DFT results

r²SCAN predicts that MgAu2C2 [No. 164] (remark: doubtful: it includes the strain energy of another functional's geometry) has a ΔE_f of 1.20 eV/atom.
PBEsol0 predicts that ordered AlAs0.5Sb0.5 [No. 156] has a calculated smallest direct gap of 1.768 eV.
SCAN predicts that KAgTe [No. 129] has an effective mass of electrons of 0.16 mₑ.
PET-OMat-S (machine-learned potential) predicts that ZnSnCTe [No. 24] ((001) plane strained biaxially by +2%) has an E_strain of 6.309 meV atom⁻¹ and an average in-plane stress (tensile positive) of 2.200 GPa.
PBEsol predicts that LaNi2P2 [I4/mmm] has a density of states within about 0.2 eV of the Fermi energy of 0.387 states/eV per atom.
PBE gives Mg2SiO4 [No. 12] (under an applied pressure of 7.5 GPa) an average volume per atom of 10.4 Å³ per atom. When Mg2SiO4 (Pnma) at ambient pressure is measured, the volume is 10.34 Å³/atom (diffraction).
r²SCAN predicts that spinel CdIn2O4 [No. 227] ((110) plane strained biaxially by +2.25%) has an effective mass of electrons of 0.18 mₑ.
LAK predicts that Ga4Al2N3As3 [P3m1] has a density of states within about 0.4 eV of the Fermi energy of 0.060 states/eV per atom.
PBE+D3(BJ) predicts that Sb2STe2 [No. 160] ((0001) plane strained biaxially by +2.25%) has an E_strain of 6.843 meV atom⁻¹ and an average in-plane stress (tensile positive) of 1.670 GPa.
GW (G₀W₀@PBE) gives SnSi5 [No. 119] a calculated smallest direct gap of 0.792 eV.
r²SCAN predicts that ordered Hf0.125Ti0.875Si0.875Ge0.125 [No. 6] (under an applied pressure of 3 GPa) has a distance from Hf to its farthest first-shell neighbor of 2.822 angstrom and a ΔV/V of -1.879 %.
rev-vdW-DF2 predicts that TiNb2MoN4 [No. 164] has a density of states within about 0.2 eV of the Fermi energy of 0.403 states/eV per atom.